CHGNet 0.3.0 (machine-learned potential) predicts that GaAs (P63/mmc) has a mean atomic volume of 20.3 Å³/atom. In experiments on GaAs (F-43m), the volume is 22.59 Å³/atom (diffraction).
PBE gives TaGe (P6_3/mmc, hexagonal) a mean atomic volume of 22.3 Å³/atom.
PBEsol gives TiPN3 (Amm2, orthorhombic) a mean atomic volume of 12.7 Å³/atom.
MACE-MPA-0 (machine-learned potential) gives Co5PdNi (Cm, monoclinic) a mean atomic volume of 11.7 Å³/atom.
PBEsol gives Ni2CuZn3 (P4/mmm, tetragonal) a mean atomic volume of 11.8 Å³/atom.
PBEsol predicts that anatase TiO2 (I4_1/amd, tetragonal) (+0.5% strain applied along the [110] axis) has a mean atomic volume of 11.4 Å³/atom. When unstrained TiO2 (I41/amd) is measured, the volume is 11.35 Å³/atom (298 K, diffraction).
PET-OMat-S (machine-learned potential) gives Ag3AuIn4N4I4 (C2) a mean atomic volume of 25.1 Å³/atom.
PBE gives ordered Zr0.25Ti0.75O2 (P2/m, monoclinic) (+3% biaxial strain parallel to (100)) a mean atomic volume of 11.5 Å³/atom.
rev-vdW-DF2 predicts that PbSb2Te4 (R-3m, rhombohedral) has a mean atomic volume of 33.2 Å³/atom.
PBE gives Nb4Cr2Zn7 (R-3m) a mean atomic volume of 14.8 Å³/atom.
PBEsol predicts that Hf2NbTiO8 (P-42m, tetragonal) (+0.75% biaxial strain parallel to (001)) (remark: doubtful: the cells may be in different spin or electronic states, so their differences needn't come from the stated change) has a mean atomic volume of 10.5 Å³/atom.
MACE-MPA-0 (machine-learned potential) predicts that beta-Ga2O3 (C2/m, monoclinic) has a mean atomic volume of 10.9 Å³/atom. As measured, it has a volume of 10.44 Å³/atom (273 K, diffraction).
PBEsol predicts that MoRu2Al (Fm-3m, cubic) (at a pressure of 9 GPa) has a mean atomic volume of 13.4 Å³/atom.
r²SCAN+rVV10 gives LiCuO2 (C2/m, monoclinic) (at a pressure of 10 GPa) a mean atomic volume of 8.3 Å³/atom.
PBEsol gives Ag3Br2I (P-6m2, hexagonal) a mean atomic volume of 24.7 Å³/atom.
GFN1-xTB (tight binding) gives ordered W0.5Mo0.5S2 (P-6m2, hexagonal) (-1% biaxial strain parallel to (0001)) (remark: doubtful: it relaxed to a cell whose proportions differ from the given one's by over 8%) a mean atomic volume of 17.0 Å³/atom.
PBE gives CsLuMn2O6 (P-6m2, hexagonal) a mean atomic volume of 13.1 Å³/atom.
PET-OMAD-S (machine-learned potential) predicts that Sn3PtS7Se (R3m, rhombohedral) has a mean atomic volume of 22.8 Å³/atom.
r2SCAN gives Bi2RuFeO6 (C2/m, monoclinic) (at a pressure of 3 GPa) a mean atomic volume of 12.4 Å³/atom.
r2SCAN predicts that cubic KTaO3 has a mean atomic volume of 12.8 Å³/atom. Experiment gives it a volume of 12.69 Å³/atom (298 K, diffraction).
PET-OMat-S (machine-learned potential) gives GaAlO3 (Cm) a mean atomic volume of 10.3 Å³/atom.
rigid-ion Morse (force field) gives ZrSi3O8 (P2/m, monoclinic) a mean atomic volume of 9.4 Å³/atom.
WC gives MgCdSSe (P3m1, trigonal) a mean atomic volume of 25.4 Å³/atom.
PBE gives Co3Ni2Si10 (R-3m, rhombohedral) (-0.8% biaxial strain parallel to (11-20)) a mean atomic volume of 12.8 Å³/atom.
LDA predicts that HgZn7S6Se2 (Cm) has a mean atomic volume of 20.1 Å³/atom.
PBEsol gives VTaC2 (R-3m) (+1.5% uniaxial strain along [0001]) a mean atomic volume of 10.0 Å³/atom.
MACE-MPA-0 (machine-learned potential) gives CdInAlO4 (Imma) (+4.5% biaxial strain in the (001) plane) a mean atomic volume of 12.9 Å³/atom.
r2SCAN gives TaWC2 (P3m1, trigonal) (-2.4% strain applied along the [1-100] axis) a mean atomic volume of 13.3 Å³/atom.
PBE gives K2LaScTe4 (C2/m, monoclinic) a mean atomic volume of 36.5 Å³/atom.
GFN1-xTB (tight binding) gives GeSi2 (P-3m1, trigonal) a mean atomic volume of 22.7 Å³/atom.
LDA predicts that Ga2AsBi (P-4m2, tetragonal) (at a pressure of 1 GPa) has a mean atomic volume of 21.5 Å³/atom.
SevenNet-l3i5 (machine-learned potential) gives ordered Mg0.75Zn0.25Se (Pm-3m, cubic) a mean atomic volume of 20.6 Å³/atom.